Simulation summary

When Ag2NaSbS4 (I-42m) is calculated with DFT (LDA), the lattice constant a is 6.067 Å, the lattice constant c is 10.31 Å, the density is 4.279 g/cm³ and the mean distance to the nearest neighbour is 2.439 Å.
When In5Ga2PAs6 (R3m) is calculated with DFT (PBEsol), the lattice constant a is 4.200 Å, the lattice constant c is 72.15 Å, the density is 5.396 g/cm³, the mean distance to the nearest neighbour is 2.545 Å, the shortest distance from As to its first shell of neighbours is 2.452 Å and the longest distance from As to its first shell of neighbours is 2.639 Å.
When Ti3Mn3Sn2 intermetallic (P-6m2) ([0001] axis strained uniaxially by -0.5%) is calculated with DFT (PBE) (remark: doubtful), the lattice constant a is 5.827 Å, the lattice constant c is 4.473 Å, the density is 6.890 g/cm³, the mean distance to the nearest neighbour is 2.774 Å, the shortest distance from Ti to its first shell of neighbours is 2.748 Å and the longest distance from Ti to its first shell of neighbours is 3.077 Å.
We ran DFT (PBE) on Fe2PtPdNi8 intermetallic (P2/m) and found that its lattice constant a is 5.149 Å, its lattice constant b is 3.604 Å, its lattice constant c is 8.104 Å, its density is 10.27 g/cm³, its mean distance to the nearest neighbour is 2.503 Å and its β of the conventional cell is 108.3 °.
When cadmium aluminum gallium sulfide (CdAlGaS4) (I-4) is calculated with DFT (PBEsol), the lattice constant a is 5.532 Å, the lattice constant c is 10.16 Å, the density is 3.604 g/cm³ and the mean distance to the nearest neighbour is 2.308 Å.
We ran r²SCAN+rVV10 on h-BN (at 4.5 gigapascals) and found that its lattice constant a is 2.492 Å, its lattice constant c is 6.073 Å, its density is 2.524 g/cm³, its mean distance to the nearest neighbour is 1.438 Å, its shortest distance from N to its first shell of neighbours is 1.438 Å and its longest distance from N to its first shell of neighbours is 1.438 Å. When BN (hexagonal, P63/mmc) at ambient pressure is measured, a = 2.51, c = 6.69 Å (293 K) and the density is 2.25 g/cm³ (theoretical).
We ran DFT (PBE) on NiTiGeSi (Pmn2_1) and found that its lattice constant a is 3.873 Å, its lattice constant b is 5.661 Å, its lattice constant c is 5.097 Å, its density is 6.161 g/cm³, its mean distance to the nearest neighbour is 2.434 Å and its shortest distance from Si to its first shell of neighbours is 2.347 Å.
When potassium gold cadmium sulfide (K2Au4CdS4) (Ibam) is calculated with DFT (PBE), the lattice constant a is 7.084 Å, the lattice constant b is 10.91 Å, the lattice constant c is 14.83 Å, the density is 6.414 g/cm³ and the mean distance to the nearest neighbour is 2.537 Å. Experimentally, K2Au4CdS4 (Ibam) has a = 6.973, b = 10.568, c = 14.69 Å (diffraction, on the paper's own axes).
When europium platinum palladium boride (Eu3PtPd6B2) (R-3m) is calculated with PBE+U, the lattice constant a is 5.613 Å and the lattice constant c is 23.29 Å.
When Rh2CdSn (Fm-3m) is calculated with DFT (PBEsol), the lattice constant a is 6.364 Å, the density is 11.26 g/cm³, the mean distance to the nearest neighbour is 2.756 Å, the shortest distance from Rh to its first shell of neighbours is 2.756 Å and the longest distance from Rh to its first shell of neighbours is 2.756 Å.
We ran DFT (PBEsol) on MnCo3 (Pmmm) (remark: doubtful) and found that its lattice constant a is 2.432 Å, its lattice constant b is 3.441 Å, its lattice constant c is 4.885 Å, its density is 9.413 g/cm³, its mean distance to the nearest neighbour is 2.432 Å and its shortest distance from Co to another atom is 2.432 Å.
We ran PBE+D3(BJ) on NbMo3S4Se4 (P3m1) and found that its lattice constant a is 3.251 Å, its lattice constant c is 24.56 Å, its density is 6.092 g/cm³ and its mean distance to the nearest neighbour is 2.469 Å.
When Ag3Cu2In intermetallic (P-6m2) (+1.5% isotropic strain within the (0001) plane) is calculated with DFT (PBE), the lattice constant a is 3.010 Å, the lattice constant c is 13.26 Å, the density is 9.025 g/cm³, the mean distance to the nearest neighbour is 2.765 Å, the shortest distance from In to its first shell of neighbours is 2.782 Å and the longest distance from In to its first shell of neighbours is 3.010 Å.
We ran DFT (r2SCAN) on sodium aluminum phosphide (Na3AlP2) (C2/c) (-1.5% isotropic strain within the (001) plane) and found that its lattice constant a is 8.986 Å, its lattice constant b is 12.97 Å, its lattice constant c is 6.053 Å, its density is 2.011 g/cm³, its mean distance to the nearest neighbour is 2.610 Å and its shortest distance from Al to its first shell of neighbours is 2.403 Å. Experimentally, unstrained Na3AlP2 (orthorhombic, Ibam) has a density of 1.94 g/cm³ (calculated from X-ray cell).
We ran DFT (PBE) on lutetium aluminum oxide (LuAlO3) (I4/mcm) and found that its lattice constant a is 5.200 Å, its lattice constant c is 7.371 Å, its density is 8.329 g/cm³ and its mean distance to the nearest neighbour is 1.955 Å. In the lab, LuAlO3 (perovskite, Pnma) shows a density of 8.34 g/cm³ (single crystal).
We ran rev-vdW-DF2 on Sn2PtS2Se4 (P3m1) and found that its lattice constant a is 3.773 Å, its lattice constant c is 16.93 Å, its density is 6.465 g/cm³ and its mean distance to the nearest neighbour is 2.621 Å.
We ran PBE+U on thulium platinum chromium oxide (Tm2PtCrO6) (P2_1/c) and found that its lattice constant a is 5.303 Å, its lattice constant b is 5.900 Å, its lattice constant c is 8.968 Å and its β of the conventional cell is 124.1 °.
When Hf5CN4 (R-3m) ([1-100] axis strained uniaxially by -1.5%) is calculated with DFT (PBE), the lattice constant a is 3.194 Å, the lattice constant c is 39.58 Å, the density is 13.56 g/cm³, the mean distance to the nearest neighbour is 2.254 Å, the shortest distance from N to its first shell of neighbours is 2.248 Å and the longest distance from N to its first shell of neighbours is 2.320 Å.
When Dy2La5Ni2Bi intermetallic (P4/mbm) is calculated with DFT (PBE), the lattice constant a is 12.31 Å and the lattice constant c is 3.983 Å.
When EuCo2C2 (I4/mcm) is calculated with PBE+U, the lattice constant a is 6.138 Å and the lattice constant c is 8.281 Å.
When CdHg2SeTe2 (P3m1) is calculated with DFT (PBE), the lattice constant a is 4.602 Å, the lattice constant c is 11.26 Å, the density is 6.815 g/cm³, the mean distance to the nearest neighbour is 2.791 Å, the shortest distance from Hg to its first shell of neighbours is 2.719 Å and the longest distance from Hg to its first shell of neighbours is 2.860 Å.
When scandium indium oxide (ScInO3) (R-3) (-1% isotropic strain within the (0001) plane) is calculated with DFT (PBEsol), the lattice constant a is 5.402 Å, the lattice constant c is 15.32 Å, the density is 5.345 g/cm³, the mean distance to the nearest neighbour is 2.057 Å, the shortest distance from In to its first shell of neighbours is 2.175 Å and the longest distance from In to its first shell of neighbours is 2.176 Å.
We ran DFT (r2SCAN) on cesium rubidium platinum iodide (CsRbPtI6) (F-43m) (-1.6% isotropic strain within the (111) plane) and found that its lattice constant a is 11.39 Å, its density is 5.288 g/cm³, its mean distance to the nearest neighbour is 2.984 Å, its shortest distance from Pt to its first shell of neighbours is 2.695 Å, its longest distance from Pt to its first shell of neighbours is 2.695 Å and its strain normal to the (111) plane is 0.920 %.
We ran DFT (r2SCAN) on ScMgSe2I (I-4m2) (at 1.5 gigapascals) and found that its lattice constant a is 4.243 Å, its lattice constant c is 15.94 Å, its density is 4.099 g/cm³, its mean distance to the nearest neighbour is 2.645 Å, its shortest distance from Mg to its first shell of neighbours is 2.561 Å and its longest distance from Mg to its first shell of neighbours is 2.561 Å.